DFT results

With r²SCAN, we obtain for Pb_Al in Ta4AlC3 [P6_3/mmc] (25% Pb-doped) a cell parameter a of 3.139 Å, a c of 24.35 Å, an average distance from the dopant site to its 12 nearest neighbors of 3.120 Å and a ΔV_atom/V_atom of 1.657 %.
Calculations on Ni_Cu in Cu2CdSnSe3Te [Cm] (25% Ni-doped) with r²SCAN yield a cell parameter a of 8.445 Å, a unit-cell parameter b of 8.353 Å, a c of 7.200 Å, an average distance from the dopant site to its 4 nearest neighbors of 2.436 Å and a ΔV_atom/V_atom of -0.284 %.
With r²SCAN, we obtain for MgAg3Ga3 [R-3m] a cell parameter a of 8.404 Å, a c of 13.00 Å, a calculated density of 6.979 g/cm³, a mean NN distance of 2.682 Å and a min. internuclear distance of 2.659 Å.
Calculations on Y substituting for Ca (site 2 of 3) in Ca3Gd4O9 [R3] (1 in 6) with GGA-PBEsol yield a cell parameter a of 5.821 Å, a c of 25.32 Å, an average distance from the dopant site to its 3 nearest neighbors of 2.228 Å and a ΔV_atom/V_atom of 0.872 %.
Calculations on chalcopyrite silver gallium telluride with GGA-PBEsol yield a cell parameter a of 6.262 Å, a c of 12.14 Å, a calculated density of 6.038 g/cm³, a mean NN distance of 2.662 Å and a mean separation ⟨d⟩ between silver and its 4 closest neighbors of 2.731 Å. As measured, AgGaTe2 (I-42d) has a = 6.301, c = 11.96 Å (chalcopyrite, 298 K) and a density of 6.05 g/cm³ (chalcopyrite, X-ray).
With r²SCAN, we obtain for Nb_Ti in TiRuAl5 [P4/mmm] (sublattice concentration 1/4) a cell parameter a of 4.111 Å, a c of 6.644 Å, an average distance from the dopant site to its 12 nearest neighbors of 2.863 Å and a ΔV_atom/V_atom of 0.127 %.
Calculations on Ag substituting for Cu in HfCu2 [P6/mmm] (1 in 24) with r²SCAN yield a cell parameter a of 4.254 Å, a c of 2.858 Å, an average distance from the dopant site to its 3 nearest neighbors of 2.523 Å and a ΔV_atom/V_atom of 1.056 %.
With r²SCAN, we obtain for Ge substituting for Ga in NiGaSn [F-43m] (1 in 8) a cell parameter a of 5.919 Å, an average distance from the dopant site to its 4 nearest neighbors of 2.546 Å and a ΔV_atom/V_atom of 0.413 %.
With r²SCAN, we obtain for Mg_Ti in HfTiV2Ge2 [I4mm] (sublattice concentration 1/5) a cell parameter a of 3.672 Å, a c of 14.16 Å, an average distance from the dopant site to its 5 nearest neighbors of 2.745 Å and a ΔV_atom/V_atom of 0.988 %.
With r²SCAN, we obtain for La_Sc (12-fold site) in Sc3AsTe [P2_1/m] (sublattice concentration 1/18) a cell parameter a of 6.489 Å, a unit-cell parameter b of 4.007 Å, a c of 8.969 Å, an average distance from the dopant site to its 12 nearest neighbors of 3.398 Å and a ΔV_atom/V_atom of 2.507 %.
Calculations on P_N (3-fold site) in BaN3Cl [P2_1/m] (sublattice concentration 1/18) with HSE yield a cell parameter a of 4.630 Å, a unit-cell parameter b of 5.631 Å, a c of 7.959 Å, a mean separation between the doped site and its nearest neighbour (NN) of 1.574 Å and a ΔV_atom/V_atom of 3.623 %.
With GGA-PBEsol, we obtain for Ti4CrGe3 [I4/mcm] a cell parameter a of 9.789 Å, a c of 4.909 Å, a calculated density of 6.514 g/cm³, a mean NN distance of 2.532 Å and a min. internuclear distance of 2.454 Å.
With r²SCAN, we obtain for Sn3Ge7 [I-4m2] a cell parameter a of 4.201 Å and a c of 29.91 Å.
With r²SCAN, we obtain for Sr2Au3Ag [Fmmm] a cell parameter a of 7.810 Å, a unit-cell parameter b of 9.521 Å, a c of 16.53 Å, a calculated density of 9.448 g/cm³, a mean NN distance of 2.941 Å and a mean separation ⟨d⟩ between strontium and its 12 closest neighbors of 3.374 Å.
Calculations on TbH2O2Cl [P21/m] with GGA-PBEsol (remark: not the ground state) yield a cell parameter a of 6.211 Å, a unit-cell parameter b of 3.600 Å, a c of 6.531 Å, a calculated density of 5.407 g/cm³, a mean NN distance of 1.444 Å and a β (conventional cell) of 106.2 °. Measurements on TbH2O2Cl (P21/m) find a = 6.152, b = 3.709, c = 6.659 Å (single crystal, 140 K, single-crystal X-ray diffraction, on the paper's own axes).
With rVV10, we obtain for Fe_V (6-fold site) in Mo2V2STe7 [P3m1] (sublattice concentration 1/6) (remark: doubtful) a cell parameter a of 3.562 Å, a c of 27.60 Å, an average distance from the dopant site to its 6 nearest neighbors of 2.649 Å and a ΔV_atom/V_atom of -0.861 %.
With GGA-PBEsol, we obtain for Zr3Cr2N5 [C2/m] a cell parameter a of 10.00 Å, a unit-cell parameter b of 3.134 Å, a c of 7.632 Å, a calculated density of 7.095 g/cm³, a mean NN distance of 2.123 Å and a β (conventional cell) of 118.9 °.
Calculations on Cl_B (5-fold site) in MgB4 (magnesium tetraboride) [Pnma] (sublattice concentration 1/32) with GGA-PBEsol yield a cell parameter a of 5.549 Å, a unit-cell parameter b of 4.395 Å, a c of 7.518 Å, an average distance from the dopant site to its 5 nearest neighbors of 2.258 Å and a ΔV_atom/V_atom of 3.736 %.
With HSE, we obtain for NaYP2O7 [P21] a cell parameter a of 7.091 Å, a unit-cell parameter b of 5.402 Å and a c of 8.720 Å.
Calculations on MgWRh6 [P4/mmm] with r²SCAN yield a cell parameter a of 5.438 Å and a c of 3.817 Å.
Calculations on Ni_Cu in SrCuGa2Al [I-4m2] (sublattice concentration 1/5) with r²SCAN yield a cell parameter a of 4.230 Å, a c of 10.96 Å, an average distance from the dopant site to its 4 nearest neighbors of 2.484 Å and a ΔV_atom/V_atom of -0.508 %.
With GGA-PBEsol, we obtain for a (110) film of MgZrZn2 (about 12 Å thick) a cell parameter a of 4.591 Å, a unit-cell parameter b of 6.493 Å, a mean NN distance of 2.763 Å and a thickness d from the bottommost to the topmost atom of 9.601 Å.
Calculations on S_Se (site 1 of 3) in La8Ge3Se5 [R-3m] (sublattice concentration 1/10) with r²SCAN yield a cell parameter a of 8.755 Å, a c of 21.36 Å, an average distance from the dopant site to its 6 nearest neighbors of 3.042 Å and a ΔV_atom/V_atom of -0.588 %.
With r2SCAN+D3(BJ), we obtain for Bi_Te (site 2 of 3) in Ti2STe3 [Pm] (sublattice concentration 1/12) a cell parameter a of 6.390 Å, a unit-cell parameter b of 3.650 Å, a c of 6.502 Å, an average distance from the dopant site to its 3 nearest neighbors of 2.850 Å and a ΔV_atom/V_atom of -0.911 %.
Calculations on AcScTeO6 [P312] with r²SCAN yield a cell parameter a of 5.372 Å and a c of 5.313 Å.
With r²SCAN, we obtain for Ti2Sn2S5Se3 [Cm] a cell parameter a of 12.63 Å, a unit-cell parameter b of 7.465 Å and a c of 7.125 Å.
With GGA-PBEsol, we obtain for Al_Ge in Fe5Ge3 [P6_3/mcm] (sublattice concentration 1/12) a cell parameter a of 6.861 Å, a c of 4.738 Å, an average distance from the dopant site to its 11 nearest neighbors of 2.511 Å and a ΔV_atom/V_atom of 0.195 %.
With HSE, we obtain for GaAlN2 [Pna2_1] a cell parameter a of 5.443 Å, a unit-cell parameter b of 6.281 Å, a c of 5.085 Å, a calculated density of 4.765 g/cm³, a mean NN distance of 1.900 Å and a min. internuclear distance of 1.883 Å.
Calculations on Au_Hg in HgO (mercuric oxide) [C2/c] (sublattice concentration 1/18) with r2SCAN+D3(BJ) yield a cell parameter a of 6.273 Å, a unit-cell parameter b of 3.505 Å, a c of 6.493 Å, an average distance from the dopant site to its 2 nearest neighbors of 2.011 Å and a ΔV_atom/V_atom of -2.185 %.
With r2SCAN+D3(BJ), we obtain for As_Se (site 4 of 7) in Mo3VSe7Te [P3m1] (sublattice concentration 1/21) a cell parameter a of 3.345 Å, a c of 25.72 Å, an average distance from the dopant site to its 3 nearest neighbors of 2.478 Å and a ΔV_atom/V_atom of -0.987 %.
With r²SCAN, we obtain for YbMnSb2 [P4/nmm] a cell parameter a of 4.313 Å and a c of 10.65 Å. Experimentally, YbMnSb2 (P4/nmm) has a = 4.322, c = 10.828 Å (tetragonal HfCuSi2 type, single crystal, 300 K, single-crystal X-ray diffraction).
With r²SCAN, we obtain for CdSiAs2 (cadmium silicon arsenide) [P-4m2] a cell parameter a of 3.955 Å and a c of 6.145 Å.